Calculated properties

BaSr2TiO5(1 1 1) surface [P4/ncc] by r²SCAN+U → surface energy 0.95 J/m²
Nb3Te2 [I4/mmm] by r²SCAN+rVV10 → density 7.86 g/cm³, cohesive energy 5.48 eV/atom, states at Fermi level 0.509 per eV per atom
uzonite (tetraarsenic pentasulfide) by an optimally tuned hybrid (PBE-based, with a spin-orbit correction) → calculated excess of the least direct gap over the band gap, by the optimally tuned hybrid 0.27 eV
LaNiIn [P-62m] by r2SCAN → bulk modulus 77 GPa
Ni2PtGa3 [Cmmm] by PBEsol → density 9.63 g/cm³, energy above competing phases 29 meV/atom, states at Fermi level 0.37 per eV per atom
Sm3Sb5O12 [I-43m] by HSE06 (remark: 4f levels left out) → calculated band gap 4.26 eV
Y8W11O46 [P2] by r²SCAN+U (remark: the magnetic order is undecided) → net magnetic moment 0.03 μB per atom
Ni2Rh2As5 [P-6m2] by r2SCAN → bulk modulus 139 GPa
potassium bismuth sulfide [R-3m] by G0W0 with spin-orbit coupling → calculated band gap 1.78 eV [experimental value: optical gap = 1.55 eV (at room temperature, by diffuse reflectance, on a powder)]
SnV9O25 [P-1] by r²SCAN+U → bulk modulus 39 GPa
TlIn2F7 [Imm2] by r²SCAN+rVV10 → density 6.39 g/cm³, energy above competing phases -6 meV/atom, cohesive energy 4.08 eV/atom
Hf8N5 [P-4m2], neutral N vacancy, N-rich by r2SCAN → formation energy 3.20 eV